DFT results

| Crystal | Symmetry | Case | Theory | Remark | ω$_{max}$(Γ) [cm⁻¹] | expt. |
|---|---|---|---|---|---|---|
| FeCoAl$_4$O$_8$ | F-43m, #216 | - | MACE-MPA-0 (machine-learned potential) | not the ground state; without LO-TO splitting | 735 | - |
| Ba$_2$SrInO | P4/mmm, #123 | - | MACE-MPA-0 (machine-learned potential) | without LO-TO splitting | 188 | - |
| C$_5$H$_5$NO$_3$ | Pnma, #62 | at p = 1 GPa | r2SCAN+D3(BJ) | without LO-TO splitting | 3224 | - |
| RuNi$_5$ | Cmmm, #65 | - | PET-OMat-S (machine-learned potential) | without LO-TO splitting | 271 | - |
| URhSi$_5$ | P4/mmm, #123 | - | DFT (r2SCAN) | without LO-TO splitting | 338 | - |
| MgGa$_2$SnN$_4$ | Pmm2, #25 | - | PET-MAD-S 1.6 (machine-learned potential) | without LO-TO splitting | 763 | - |
| CrIr$_2$Rh | P4/mmm, #123 | - | PET-OMat-S (machine-learned potential) | without LO-TO splitting | 219 | - |
| Pt$_2$Pd$_2$Co$_5$ | C2/m, #12 | - | EAM (force field) | without LO-TO splitting | 252 | - |
| Cs$_2$CdTiO$_4$ | I-4, #82 | - | r2SCAN+D3(BJ) | without LO-TO splitting | 786 | - |
| Ta$_4$VW$_5$ | P4/mmm, #123 | - | PET-OMat-S (machine-learned potential) | without LO-TO splitting | 290 | - |
| Ni$_5$SnP | P4/mmm, #123 | - | DFT-PBEsol | without LO-TO splitting | 390 | - |
| ScVSb | I4/mmm, #139 | - | PET-MAD-S 1.6 (machine-learned potential) | without LO-TO splitting | 265 | - |
| C3H5N3O4 | Cc | - | r2SCAN+D3(BJ) | without LO-TO splitting | 3332 | highest zone-centre phonon 3142 cm⁻¹ (infrared) |
| WTa$_5$Ag$_2$ | P-4m2, #115 | - | DFT-PBEsol | without LO-TO splitting | 219 | - |
| TaV2W2Si10 | I4/mmm | - | MACE-MPA-0 (machine-learned potential) | without LO-TO splitting | 407 | - |
| RuPtAgAl | F-43m, #216 | - | hybrid DFT (HSE06) | doubtful; without LO-TO splitting | 218 | - |